DFT results

* ordered Mg0.75Cd0.25O in Pmn21: r2SCAN+rVV10 formation energy -2.47 eV atom⁻¹
* erbium zirconium nitride (Er5Zr3N8) in R-3m: r2SCAN meta-GGA formation energy -2.06 eV atom⁻¹
* magnesium zinc arsenide (MgZn2As2) in P-3m1: optB86b-vdW formation energy -0.33 eV atom⁻¹
* DyCu4In intermetallic in F-43m: r2SCAN meta-GGA formation energy -0.32 eV atom⁻¹
* Cu3BSe4 in I-42m: r2SCAN meta-GGA formation energy -0.22 eV atom⁻¹
* Nb3BeC in Cmcm: r2SCAN meta-GGA formation energy -0.44 eV atom⁻¹
* Cs12K3Au4 intermetallic in Im-3m: r2SCAN meta-GGA formation energy -0.13 eV atom⁻¹
* Mg4Te3S in P-43m: r2SCAN+rVV10 formation energy -1.15 eV atom⁻¹
* CaLa2Bi2 intermetallic in P4/mbm: r2SCAN meta-GGA formation energy -1.08 eV atom⁻¹
* tetragonal dimanganese antimonide in P4/nmm: r2SCAN meta-GGA formation energy -0.17 eV atom⁻¹ [observed: formation enthalpy = -7.8 kcal/mol (298 K)]
* tantalum germanide (Ta2Ge) in Pnma: r2SCAN meta-GGA formation energy -0.38 eV atom⁻¹
* NiZnAl4 intermetallic in P4/mmm: r2SCAN meta-GGA formation energy -0.27 eV atom⁻¹
* spinel cadmium aluminate: r2SCAN meta-GGA formation energy -2.71 eV atom⁻¹ [observed: formation enthalpy = -1917 kJ/mol (298 K, Kubaschewski's thermochemical tables)]
* yttrium scandium telluride (YSc2Te) in Cmcm: r2SCAN+rVV10 formation energy -0.75 eV atom⁻¹
* KAsTeO6 in P312: r2SCAN meta-GGA formation energy -1.41 eV atom⁻¹
* Pd32Ga3Te9 in R3: r2SCAN meta-GGA formation energy -0.35 eV atom⁻¹